Crystal; Symmetry; System; Theory; Remark; Result; expt.
Al₃Cu; Pm-3m; -; DFT (PBEsol); -; "longitudinal speed of sound in a polycrystal 6.143 km/s; transverse speed of sound in a polycrystal 3.114 km/s; elastic Debye temperature 424.1 K"; -
MgTe; F-43m; -; PET-OMat-S (machine-learned potential); -; "longitudinal speed of sound in a polycrystal 3.366 km/s; transverse speed of sound in a polycrystal 1.534 km/s; elastic Debye temperature 158.0 K"; -
B2 AgSc; Pm-3m; -; MACE-MPA-0 (machine-learned potential); -; "longitudinal speed of sound in a polycrystal 4.337 km/s; transverse speed of sound in a polycrystal 2.334 km/s; elastic Debye temperature 283.7 K"; -
galena (PbS); Fm-3m; -; PET-OMat-S (machine-learned potential); -; "longitudinal speed of sound in a polycrystal 3.385 km/s; transverse speed of sound in a polycrystal 1.896 km/s; elastic Debye temperature 209.3 K"; longitudinal speed of sound = 3.77 km/s (galena, mean value for mineral), transverse speed of sound = 1910 m/s (NaCl type), Debye temperature = 227 K (cubic, single crystal)
bcc V; -; -; MEAM (force field); -; "longitudinal speed of sound in a polycrystal 6.039 km/s; transverse speed of sound in a polycrystal 2.888 km/s; elastic Debye temperature 406.0 K"; longitudinal speed of sound = 6 km/s (polycrystal, 293 K), transverse speed of sound = 2.785 km/s (polycrystal, ultrasonic), Debye temperature = 380 K (bcc, calorimetric)
SnCs₂Br₆; Fm-3m; keeping the Cs₂SnI₆ lattice; PET-MAD-S 1.6 (machine-learned potential); -; "longitudinal speed of sound in a polycrystal 1.444 km/s; transverse speed of sound in a polycrystal 0.972 km/s; elastic Debye temperature 88.90 K"; -
Pt; Fm-3m; -; PET-OMat-S (machine-learned potential); -; "longitudinal speed of sound in a polycrystal 3.879 km/s; transverse speed of sound in a polycrystal 1.491 km/s; elastic Debye temperature 201.3 K"; longitudinal speed of sound = 3.96 km/s (polycrystal, 293 K), transverse speed of sound = 1690 m/s (fcc), Debye temperature = 225 K (fcc, 298 K)
Ni₃Zr; Pm-3m; -; EAM (force field); -; "longitudinal speed of sound in a polycrystal 4.904 km/s; transverse speed of sound in a polycrystal 2.532 km/s; elastic Debye temperature 360.7 K"; -
ordered InP₀.₂₅As₀.₇₅; I-42m; -; PET-OMat-S (machine-learned potential); -; "longitudinal speed of sound in a polycrystal 4.095 km/s; transverse speed of sound in a polycrystal 2.298 km/s; elastic Debye temperature 248.4 K"; -
CdCl₂; Pnnm; -; DFT (PBEsol); doubtful; longitudinal speed of sound in a polycrystal 3.521 km/s; -
PtAs2; Pa-3; -; DFT (PBE); -; "longitudinal speed of sound in a polycrystal 4.899 km/s; transverse speed of sound in a polycrystal 2.845 km/s; elastic Debye temperature 355.1 K"; Debye temperature = 325 K (approximate)
Al₂Ga₂NP₃; Cm; -; PET-MAD-S 1.6 (machine-learned potential); -; "longitudinal speed of sound in a polycrystal 7.149 km/s; transverse speed of sound in a polycrystal 4.174 km/s; elastic Debye temperature 530.7 K"; -
inverse perovskite PbBa₃O; -; -; rSCAN; doubtful; "longitudinal speed of sound in a polycrystal 3.401 km/s; transverse speed of sound in a polycrystal 2.031 km/s; elastic Debye temperature 207.7 K"; -
Al₃PAs₂; Imm2; -; DFT (PBEsol); -; "longitudinal speed of sound in a polycrystal 6.347 km/s; transverse speed of sound in a polycrystal 3.554 km/s; elastic Debye temperature 419.9 K"; -
Be₂C; Fm-3m; -; PET-MAD-S 1.6 (machine-learned potential); -; "longitudinal speed of sound in a polycrystal 13.86 km/s; transverse speed of sound in a polycrystal 9.488 km/s; elastic Debye temperature 1628 K"; -
ZrBaO₃; Pm-3m; keeping the BaMoO₃ lattice; CHGNet 0.3.0 (machine-learned potential); -; "longitudinal speed of sound in a polycrystal 7.187 km/s; transverse speed of sound in a polycrystal 3.556 km/s; elastic Debye temperature 489.1 K"; unstrained ZrBaO3 (Pm-3m): Debye temperature = 544 K (from elastic constants, ultrasonic pulse echo)
ZrMg₂O₄; Fd-3m; -; MACE-MPA-0 (machine-learned potential); -; "longitudinal speed of sound in a polycrystal 7.029 km/s; transverse speed of sound in a polycrystal 3.604 km/s; elastic Debye temperature 527.3 K"; -
Co₂Mo; Fd-3m; keeping the NbCo₂ lattice; PET-OMat-S (machine-learned potential); -; "longitudinal speed of sound in a polycrystal 5.853 km/s; transverse speed of sound in a polycrystal 3.319 km/s; elastic Debye temperature 471.6 K"; -
YFeO3; Pm-3m; -; SevenNet-0 (machine-learned potential); -; "longitudinal speed of sound in a polycrystal 7.067 km/s; transverse speed of sound in a polycrystal 3.726 km/s; elastic Debye temperature 545.7 K"; YFeO3 (Pnma): longitudinal speed of sound = 6.9 km/s (single crystal), transverse speed of sound = 4.1 km/s (single crystal, 298 K)
FeMo₄S₈; F-43m; -; PET-OMat-S (machine-learned potential); -; "longitudinal speed of sound in a polycrystal 4.956 km/s; transverse speed of sound in a polycrystal 2.257 km/s; elastic Debye temperature 288.9 K"; -
B20 CoGe; -; -; DFT (PBEsol); -; "longitudinal speed of sound in a polycrystal 5.738 km/s; transverse speed of sound in a polycrystal 3.096 km/s; elastic Debye temperature 450.5 K"; Debye temperature = 403 K (calorimetric, T^3 term of the low-temperature heat capacity)
Ni₂Ca; Fd-3m; keeping the CaPd₂ lattice; PET-OMat-S (machine-learned potential); -; "longitudinal speed of sound in a polycrystal 3.138 km/s; transverse speed of sound in a polycrystal 2.160 km/s; elastic Debye temperature 260.9 K"; -
CoCuAl2; Fm-3m; -; PET-OMat-S (machine-learned potential); -; "longitudinal speed of sound in a polycrystal 6.194 km/s; transverse speed of sound in a polycrystal 3.221 km/s; elastic Debye temperature 463.6 K"; -
SnS; Fm-3m; keeping the PbS lattice; DFT-LDA; -; "longitudinal speed of sound in a polycrystal 4.281 km/s; transverse speed of sound in a polycrystal 2.546 km/s; elastic Debye temperature 286.2 K"; "unstrained SnS (Pnma): longitudinal speed of sound = 3715 m/s (ultrasonic pulse echo), transverse speed of sound = 1701 m/s (ultrasonic pulse echo); unstrained SnS (phase not stated): Debye temperature = 270 K (80 K)"